Calculations on an O atom (bonded to 1 In and 2 Ga; 2.88 Å from the defect) at an O vacancy holding one H (charge +1; as H on metal; the missing O was bonded to 1 In, 1 Ga and 1 Zn; nearest metals In at 2.1 Å, Zn at 2.4 Å, Ga at 3.3 Å, In at 3.5 Å and Zn at 3.7 Å) in low-density a-InGaZnO$_{4}$ (ρ = 5.24 g/cm³) with r2SCAN (remark: such values missed their lab check; a learned potential made the glass; includes a lasting rearrangement of the glass) yield a ¹⁷O QCC (C_Q) of 5.14 MHz and an electric-field-gradient (EFG) asymmetry η of 0.35. Calculations on a C atom (bonded to 3 H and C) of intact adsorbed AlH3(NEtMe2) on (101) surface of α-cristobalite SiO$_{2}$ with a single-silanol density of 4.9 nm⁻² (θ = 0.61 nm⁻²) with PBEsol ΔSCF on r²SCAN+rVV10 geometries (remark: its lab check passed, but had no case like this) yield a BE(C 1s) relative to E$_{vac}$ of the surface prior to adsorption (single-line experimental calibration) of 290.32 eV. With r2SCAN, we obtain for Zn in hcp Ru at the symmetric tilt grain boundary with boundary plane (11-21) and rotation axis [1-100] (solute concentration at the boundary of 1 atom/0.84 nm²) (remark: this method missed its lab check) a minimum segregation energy over all sites, relative to a substitutional site in bulk Ru (negative if bound) of -0.61 eV. Calculations on a (100)-oriented surface of cubic copper (Cu) (Fm-3m, no. 225) (reconstruction not included) with RPBE on rescaled PBEsol geometries (remark: not checked against measurements) yield an electron work function of 4.31 eV. As measured, it has a work function of 4.65 eV (fcc, (100) face, UPS).